{"compound": "O3-CoNaO2", "system": "uniaxially strained by -1% along [1-100]", "method": "GLLB-SC", "computed smallest direct gap [eV]": 2.570}
{"compound": "trigonal TePCl", "space_group": "P3m1, trigonal", "system": "at the lattice parameters of TeAsCl", "method": "GLLB-SC", "computed smallest direct gap [eV]": 1.651}
{"compound": "rhombohedral Ag3K3SbAs", "space_group": "R3m, rhombohedral", "method": "rVV10", "computed smallest direct gap [eV]": 1.105}
{"compound": "monoclinic Pt2SnSe6", "space_group": "C2/m, monoclinic", "system": "uniaxially strained by -1% along [010]", "method": "rev-vdW-DF2", "computed smallest direct gap [eV]": 0.887}
{"compound": "monoclinic Sn2Cd2TeSSe2", "space_group": "Cm, monoclinic", "method": "r2SCAN+rVV10", "computed smallest direct gap [eV]": 1.089}
{"compound": "triclinic C3H5NTe2", "space_group": "P-1, triclinic", "method": "TASK", "computed smallest direct gap [eV]": 2.557}
{"compound": "orthorhombic SnPbSeTe", "space_group": "Amm2, orthorhombic", "method": "HISS", "computed smallest direct gap [eV]": 0.857}
{"compound": "tetragonal Hg2Cd3S3Te2", "space_group": "I-4m2, tetragonal", "method": "HSE06", "computed smallest direct gap [eV]": 0.721}
{"compound": "rhombohedral LaCsSTe", "space_group": "R3m, rhombohedral", "system": "-3.6% isotropic strain within the (0001) plane", "method": "HSE06", "computed smallest direct gap [eV]": 2.499, "ΔE vs. the undeformed cell [meV/atom]": 21.17, "mean in-plane normal stress in the tension-positive convention [GPa]": -2.560}
{"compound": "monoclinic Cd2Cu2Cs2Se3S", "space_group": "Cm, monoclinic", "system": "uniaxially strained by +0.75% along [100]", "method": "M06-SX", "computed smallest direct gap [eV]": 3.453}
{"compound": "AlNbO4", "space_group": "P21212", "method": "PBEsol", "computed smallest direct gap [eV]": 2.578}
{"compound": "monoclinic InSb3S3Te3", "space_group": "Pm, monoclinic", "method": "r2SCAN0", "computed smallest direct gap [eV]": 1.548}
{"compound": "beta-Li3PO4", "space_group": "Pmn21", "system": "-2% uniaxial strain along [100]", "experiment": "unstrained Li3PO4 (Pnma): optical gap 8.16 eV (single crystal, 293 K, optical absorption edge at K = 100 cm-1)", "method": "LDA", "computed smallest direct gap [eV]": 6.032}
{"compound": "hexagonal LaKO2", "space_group": "P63/mmc, hexagonal", "system": "at the lattice parameters of KYO2", "method": "DD-r2SCANH", "computed smallest direct gap [eV]": 5.896}
{"compound": "monoclinic TaNa3F8", "space_group": "C2/c, monoclinic", "method": "evGW0@PBEsol", "computed smallest direct gap [eV]": 10.16}
{"compound": "tetragonal Hg2SiTe4", "space_group": "I-42m, tetragonal", "method": "BLYP", "computed smallest direct gap [eV]": 0.728}
{"compound": "BiOI", "system": "sheet, +1.5% biaxial strain in its plane", "method": "HSE06@PBE", "computed smallest direct gap [eV]": 2.572}
{"compound": "HfTiS3Se", "space_group": "Pm", "system": "+1.5% biaxial strain in the (100) plane", "method": "HSE12", "computed smallest direct gap [eV]": 1.377}
{"compound": "tetragonal HgLiFrS2", "space_group": "I-4m2, tetragonal", "method": "PBEsol", "computed smallest direct gap [eV]": 1.129}
{"compound": "dreyerite (VBiO4)", "system": "-2.4% isotropic strain within the (001) plane", "method": "r²SCAN", "computed smallest direct gap [eV]": 2.605}
{"compound": "open-framework Si (Si24)", "space_group": "Cmcm, orthorhombic", "system": "applied [010]–[100] shear of +2.25%", "experiment": "unstrained Si (Cmcm): smallest direct gap 1.39 eV (powder, optical absorption edge)", "method": "PBEsol", "computed smallest direct gap [eV]": 0.477}
{"compound": "2H delafossite AlCuO2", "system": "+0.5% isotropic strain within the (10-10) plane", "method": "WC", "computed smallest direct gap [eV]": 2.442}
{"compound": "rhombohedral ZrSrF6", "space_group": "R-3, rhombohedral", "method": "PBEsol", "computed smallest direct gap [eV]": 7.081}
{"compound": "monoclinic MoSr3O6", "space_group": "P21/c, monoclinic", "method": "B3LYP", "computed smallest direct gap [eV]": 4.212}
{"compound": "triclinic C6H7ClO3", "space_group": "P1, triclinic", "method": "r2SCAN+D3(BJ)", "computed smallest direct gap [eV]": 5.482}
{"compound": "monoclinic Ca4H6BrCl", "space_group": "C2/m, monoclinic", "system": "uniaxially strained by +3% along [010]", "method": "HSE06", "computed smallest direct gap [eV]": 2.766, "ΔE vs. the undeformed cell [meV/atom]": 2.441, "uniaxial stress (tension positive) [GPa]": 1.856}
{"compound": "ramsdellite TiO2", "space_group": "Pnma", "system": "+2% biaxial strain in the (100) plane", "experiment": "unstrained TiO2 (anatase, I41/amd): smallest direct gap 3.5 eV", "method": "GLLB-SC", "computed smallest direct gap [eV]": 4.656}
{"compound": "rhombohedral Al3Ga2In2As7", "space_group": "R3m, rhombohedral", "method": "r²SCAN", "computed smallest direct gap [eV]": 0.726}
{"compound": "monoclinic Sn2TiS4Se2", "space_group": "C2/m, monoclinic", "system": "at the lattice parameters of ZrSn2S4Se2", "method": "r2SCAN+rVV10", "computed smallest direct gap [eV]": 0.454}
{"compound": "Sb2S3", "space_group": "Fddd", "experiment": "Sb2S3 (Pnma): smallest direct gap 1.72 eV (single crystal, direct, optical absorption)", "method": "PBEsol", "remark": "doubtful: the gap is so narrow that the bands may be crossed or inverted", "computed smallest direct gap [eV]": 0.203}
{"compound": "rhombohedral Zn3CdMg3O7", "space_group": "R3m, rhombohedral", "method": "HSE06", "computed smallest direct gap [eV]": 2.089}
{"compound": "triclinic C12H10N2Te2", "space_group": "P1, triclinic", "method": "LDA", "computed smallest direct gap [eV]": 1.601}